Compound  Symmetry  measured  Theory  Result
wolframite-type MgWO4  P2/c  band gap 4.95 eV (77 K, excitation threshold of thermally stimulated luminescence), density 6.89 g/cm³  hybrid DFT (HSE06)  calculated minimum direct energy gap 5.04 eV; crystal density 6.89 g/cm³; energy above the convex hull of competing phases -83 meV/atom
rhombohedral Tl₃SeCl  R3c  -  r2SCAN+rVV10  E_form -0.6 eV atom⁻¹
trigonal LiNiSn₂ intermetallic  P3̄m1  -  DFT (r2SCAN)  E_form -0.2 eV atom⁻¹
tetragonal tin sulfide (SnS₂)  I4₁/amd  SnS2 (CdI2 type (C6), P-3m1): smallest direct gap 2.88 eV (direct transition, optical absorption)  hybrid DFT (HSE06)  calculated minimum direct energy gap 1.97 eV
LiSc2BeC4  Immm  -  DFT (r2SCAN)  frequency of the highest optical mode at q = 0 neglecting LO–TO splitting 1425 1/cm; lowest optic-mode frequency ω_opt,min 207 1/cm; phonon ω_rms 533 1/cm
triclinic manganese iron molybdenum oxide (Mn₂FeMoO₆)  P1  -  r2SCAN+U  E_form -1.9 eV atom⁻¹
orthorhombic potassium cadmium zinc antimonide (K₃Cd₂ZnSb₃)  Cmcm  -  hybrid DFT (HSE06)  calculated band gap Eg 1.0 eV
MgZn(OH)4  P-3m1  -  rev-vdW-DF2  cell volume per atom 8 Å^3/atom